DFT results

Crystal; Space group; Case; measured; Theory; Remark; Result
orthorhombic zinc monoantimonide; -; at p = 2 GPa; ZnSb (Pbca) at ambient pressure: volume 24.41 Å³/atom (diffraction); PET-OMat-S (machine-learned potential); -; volume 24.3 Å³ per atom
YSc2InN4; P2/m, monoclinic; -; -; MACE-MPA-0 (machine-learned potential); -; volume 12.6 Å³ per atom
Pb2SnTiO6; P4/mmm; -; -; HSE06; -; calculated band gap 3.48 eV
δ-niobium(III) nitride; -; -; -; PBEsol; doubtful; mean Fermi velocity 8.211 10⁵ m/s
NaTiV2O6; Cm, monoclinic; -; -; r2SCAN; -; net magnetic moment 0.30 μB per atom
Si (elemental silicon); Pm-3m, cubic; -; Si (Fd-3m): volume 20.02 Å³/atom (298 K, diffraction); PET-OMAD-S (machine-learned potential); -; volume 15.8 Å³ per atom
SrMgCl4; R-3m, rhombohedral; -; -; PBE; -; "density 2.774 g/cm³; mean distance to the nearest neighbour 2.709 Å; lattice constant a 4.958 Å; lattice constant c 21.40 Å; mean distance from the Cl site to its first shell of neighbours 2.959 Å"
CsCdClI2; Pmmm, orthorhombic; -; -; PBE; -; formation energy -1.18 eV per atom
TlIn3Sb4; P3m1, trigonal; -; -; SevenNet-0 (machine-learned potential); -; elastic constant C44 9.58 GPa
YNbO4 (yttrium orthoniobate); Cmmm, orthorhombic; -; -; PBE; -; mean electron effective mass 0.89 electron masses
MoCo2; Fd-3m, cubic; -1.2% equibiaxial strain in (001); -; PBEsol; -; net magnetic moment 0.35 μB per atom
2H-PbI2; P-3m1; -0.75% biaxial strain in the (0001) plane; PbI2 (P-3m1): highest zone-centre phonon 93.97 cm⁻¹ (film, Raman spectroscopy); PBE+D3(BJ); without LO-TO splitting; highest zone-center phonon frequency 113 cm⁻¹